DFT results

r²SCAN gives tetragonal In2 S8 Zn5 (space group I-4m2) an atomic volume of 21.6 Å^3/atom.
r²SCAN+U+rVV10 predicts that monoclinic Al1 O8 Te2 V1 (space group P21/c) has an atomic volume of 12.7 Å^3/atom. Experimentally, Al1 O8 Te2 V1 (P21/c) has a volume of 13.05 Å³/atom (298 K, diffraction).
r²SCAN+D4 predicts that alpha-zinc pyrovanadate has an atomic volume of 12.9 Å^3/atom. Experimentally, Zn2V2O7 (C2/m) has a volume of 12.71 Å³/atom (diffraction).
r²SCAN+U predicts that monoclinic Cr2 O11 P3 (space group C2/c) has an atomic volume of 11.9 Å^3/atom.
r²SCAN+rVV10 gives tetragonal Cu1 Ga1 S4 Zn2 (space group I-42m) an atomic volume of 18.9 Å^3/atom. Experimentally, it has a volume of 19.03 Å³/atom (299 K, diffraction).
r²SCAN predicts that orthorhombic Ag4 Ho3 Sn4 (space group Immm) has an atomic volume of 22.9 Å^3/atom.
r²SCAN+rVV10 predicts that tetragonal Be1 C1 N2 (space group I-4m2) has an atomic volume of 9.4 Å^3/atom.
r²SCAN+rVV10 gives cubic Ge3 Mg2 O8 (space group P4332) an atomic volume of 10.7 Å^3/atom.
r²SCAN+rVV10 gives Al2AsP (space group I-42d) an atomic volume of 21.5 Å^3/atom.
r²SCAN predicts that tetragonal La1 O1 Sn1 (space group P4/nmm) has an atomic volume of 23.6 Å^3/atom.
r²SCAN gives tetragonal Cd2 Cu1 In1 S4 (space group I-42m) an atomic volume of 23.2 Å^3/atom.
r²SCAN gives orthorhombic Fe1 Mn1 Ni1 S4 (space group Imma) an atomic volume of 17.0 Å^3/atom.
r²SCAN gives tetragonal Rb1 Sn1 (space group I41/acd) an atomic volume of 42.4 Å^3/atom. Experiment gives Rb1 Sn1 (I41/acd) a volume of 41.50 Å³/atom (295 K, diffraction).
r²SCAN gives hexagonal Ba1 Mg3 Zn2 (space group P6/mmm) an atomic volume of 25.2 Å^3/atom.
r²SCAN+rVV10 predicts that AgIn3As2Se2 (space group P-4m2) has an atomic volume of 27.9 Å^3/atom.
r²SCAN gives orthorhombic Mn1 Ni5 (space group Cmmm) an atomic volume of 11.0 Å^3/atom.
r²SCAN predicts that trigonal Ge1 O8 Si3 (space group P3221) has an atomic volume of 12.8 Å^3/atom.
r²SCAN gives GdCuAl3 (space group I4mm) an atomic volume of 18.2 Å^3/atom.
r²SCAN predicts that Tb2Ti2O7 (space group Fd-3m) has an atomic volume of 11.8 Å^3/atom.
vdW-DF-cx gives Y4P2Cl3 (space group P-3m1) an atomic volume of 23.3 Å^3/atom.
r²SCAN+rVV10 predicts that tetragonal Cd2 Hg2 Te5 Zn1 (space group I-4m2) has an atomic volume of 33.3 Å^3/atom.
r²SCAN+rVV10 gives tetragonal Ba1 S1 Se2 (space group P-421m) an atomic volume of 27.4 Å^3/atom.
r²SCAN+rVV10 gives orthorhombic In2 Mg1 Sr1 (space group Pnma) an atomic volume of 27.5 Å^3/atom.
r²SCAN predicts that L12 YPd3 has an atomic volume of 17.2 Å^3/atom. As measured, it has a volume of 16.89 Å³/atom (diffraction).
r²SCAN+rVV10 gives orthorhombic Bi3 Li2 Sr3 (space group Cmcm) an atomic volume of 31.0 Å^3/atom.
r²SCAN gives orthorhombic N6 Ti3 W1 (space group Cmc21) an atomic volume of 11.0 Å^3/atom.
HSE06+D3 gives tetragonal N4 Na6 W1 (space group P42/nmc) an atomic volume of 13.6 Å^3/atom.
optB86b-vdW gives orthorhombic distrontium germanide an atomic volume of 32.8 Å^3/atom. Measurements on Sr2Ge (Pnma) find a volume of 33.67 Å³/atom (diffraction).
r²SCAN predicts that tetragonal lanthanum copper oxysulfide (space group P4/nmm) has an atomic volume of 16.9 Å^3/atom. In experiments on it, the volume is 17.00 Å³/atom (diffraction).
r²SCAN+rVV10 gives tetragonal Na1 O1 Rb1 (space group P4/nmm) an atomic volume of 17.4 Å^3/atom.
r²SCAN+U predicts that inverse trirutile Cr2WO6 has an atomic volume of 10.4 Å^3/atom. Experiment gives Cr2WO6 (P42/mnm) a volume of 10.35 Å³/atom (diffraction).
HSE06+D3 predicts that 1T-GeS2 (space group P-3m1) has an atomic volume of 18.7 Å^3/atom. Experiment gives GeS2 (I-42d) a volume of 22.88 Å³/atom (diffraction).